{"compound": "ZnV₂Ga₄", "space_group": "I4/mmm", "method": "r2SCAN", "volume [Å³/atom]": 15.3}
{"compound": "fergusonite LuNbO₄", "method": "HSE06", "volume [Å³/atom]": 11.9}
{"compound": "PtGe", "space_group": "Imm2", "measured": "PtGe (Pnma): volume 16.08 Å³/atom (diffraction)", "method": "r2SCAN", "volume [Å³/atom]": 19.0}
{"compound": "Sc2NbVO7", "space_group": "Cm", "method": "HISS", "volume [Å³/atom]": 13.4}
{"compound": "Al₅N₂P₂As", "space_group": "R3m", "method": "r2SCAN+rVV10", "volume [Å³/atom]": 16.5}
{"compound": "FeIr₃Al₂", "space_group": "P3̄m1", "method": "HISS", "volume [Å³/atom]": 13.3}
{"compound": "CsLiS", "space_group": "R3̄m", "method": "vdW-DF", "volume [Å³/atom]": 32.6}
{"compound": "cubic CsCdCl₃", "system": "biaxial ε_∥ = +4.5%, (001) plane", "measured": "unstrained CsCdCl3 (Pm-3m): volume 28.12 Å³/atom (diffraction)", "method": "PBEsol+D3", "volume [Å³/atom]": 29.5}
{"compound": "Nb₃Mo₂Ru", "space_group": "P4/mmm", "method": "PET-OMat-S (machine-learned potential)", "volume [Å³/atom]": 16.7}
{"compound": "InGa₃Al₃P₇", "space_group": "R3m", "method": "PBEsol", "volume [Å³/atom]": 21.0}
{"compound": "Co₃Ga₂Al", "space_group": "P4/mmm", "method": "r2SCAN", "volume [Å³/atom]": 11.4}
{"compound": "CdMgSTe", "space_group": "Pmm2", "system": "-1.5% biaxial strain in the (100) plane", "method": "r2SCAN", "volume [Å³/atom]": 28.4}